[PET-OMat-S+D3(BJ) (machine-learned potential)] Sb2SSe2 (R-3m), ultrathin sheet, 2 monolayers: cleavage energy = 0.34 J/m²
[DFT (PBEsol)] KInGe2O6 (C2/c), P substituting for O (site 2 of 3), 1 in 24: substitution energy = 5.29 eV
[DFT (PBEsol)] Mo6W3Nb (010) (P2_1/m), 6.7 Å thick layer: density of states within about 0.2 eV of the Fermi level = 0.999 states/eV per atom
[MACE-MPA-0 (machine-learned potential)] BaNa4As2 (R-3m), neutral missing Na atom (11-fold site), 28-atom host supercell, chemical potentials taken from the elemental phases: formation energy = 0.68 eV
[HSE06+D3(BJ)] ScAsS3 (Pnma), Bi substituting for As, 1 in 8 (remark: doubtful: it includes the strain energy of another functional's geometry): substitution energy = -0.92 eV
[r2SCAN meta-GGA] CrB-type nickel monoboride: lattice constant a = 2.919 Å, lattice constant b = 7.309 Å, lattice constant c = 2.962 Å, density = 7.306 g/cm³, mean distance to the nearest neighbour = 1.934 Å, mean distance from Ni to its 7 nearest neighbours = 2.143 Å; vs experiment: a = 2.925, b = 7.396, c = 2.966 Å (diffraction, on the paper's own axes), density 7.13 g/cm³ (CrB type)
[HSE06 hybrid DFT] Cd7S2Te5 (R3m): calculated widest gap near the Fermi level = 0.976 eV, calculated gap between filled and empty levels = 0.976 eV
[mTASK] GaNi2Mg3 (Fd-3m): density of states within about 0.4 eV of the Fermi level = 0.405 states/eV per atom
[r2SCAN+rVV10] GaPt2Ti2Sb (I-42d), vanadium atom occupying a Ti lattice site, 1 of 8 replaced: calculated widest gap near the Fermi level = 0.325 eV, calculated gap between filled and empty levels = 0.325 eV
[r2SCAN meta-GGA] Pd2Ba3Ge4 (C2/m): density of states within about 0.2 eV of the Fermi level = 0.486 states/eV per atom
[DFT (PBEsol)] MgCu3Zn2 (P63/mmc): volume = 13.4 Å³ per atom
[HSE06 hybrid DFT] Cu3Pt2Co2 (C2/m): density of states within about 0.2 eV of the Fermi level = 0.302 states/eV per atom, spin polarisation near the Fermi level = -20.74 %, largest spin moment on one atom = 2.393 μB
[HSE06 hybrid DFT] AgYSSe (Cmm2), neutral missing Y atom (next to 4 S and 2 Se), 32-atom host supercell: calculated widest gap near the Fermi level = 1.292 eV, calculated gap between filled and empty levels = 0.000 eV
[DFT (PBEsol)] Fe2ScYCGe2 (010) (Cm), 7.7 Å thick layer: magnetic moment = 0.17 μB per atom
[MACE-MPA-0 (machine-learned potential)] Mg2SiGeO6 (Cm) (remark: doubtful: it relaxed to a cell whose proportions differ from the given one's by over 8%): volume = 11.5 Å³ per atom
[SevenNet-l3i5 (machine-learned potential)] LaSb2O4I (P4/mmm): volume = 19.1 Å³ per atom